In3Ga3PSb5 [Pmm2], -3.6% biaxial strain in the (001) plane, other dimensions held; hybrid DFT (HSE06); calculated band gap: 0.00 eV
monoclinic C<sub>5</sub>H<sub>8</sub>NO<sub>3</sub>PS [P2<sub>1</sub>/c, #14]; HSE06+D3; calculated band gap: 3.62 eV
TiRe2S4Se2 [P3m1]; DFT (LDA); calculated band gap: 0.00 eV
rhombohedral WPd<sub>2</sub>Au [R-3m, #166]; LAK; calculated band gap: 0.00 eV
tetragonal FeIn<sub>3</sub> [P4<sub>2</sub>/mnm, #136]; hybrid DFT (HSE06) (remark: doubtful: a missing or small moment may come from starting with too little spin, or none); calculated band gap: 0.51 eV
triclinic C<sub>4</sub>H<sub>6</sub>N<sub>2</sub>O<sub>4</sub> [P-1, #2], at 1 GPa; rVV10; calculated band gap: 2.92 eV
monoclinic ordered Ca<sub>3</sub>As<sub>1.5</sub>P<sub>0.5</sub> [Cm, #8]; hybrid DFT (HSE06); calculated band gap: 1.55 eV
tetragonal CsAuSe<sub>2</sub> [P4/mbm, #127], at 1.5 GPa; GW (G0W0 from r²SCAN); calculated band gap: 2.12 eV
tetragonal Ba<sub>3</sub>In<sub>2</sub>O<sub>6</sub> [I4/mmm, #139], -2.4% biaxial strain in the (001) plane, other dimensions held; WC; calculated band gap: 1.01 eV; vs observed: unstrained Ba3In2O6 (tetragonal, I4/mmm): band gap 2.8 eV (powder)
orthorhombic Ti<sub>5</sub>Ir<sub>6</sub>Al [Immm, #71]; hybrid DFT (HSE06); calculated band gap: 0.00 eV
triclinic C<sub>14</sub>H<sub>4</sub>S<sub>12</sub> [P-1, #2], -3% biaxial strain in the (001) plane, other dimensions held; DD-r²SCANH; calculated band gap: 2.42 eV
rhombohedral ordered In<sub>0.75</sub>Ga<sub>0.25</sub>Se [R3m, #160], +1% biaxial strain in the (0001) plane; HSE06+D3; calculated band gap: 1.01 eV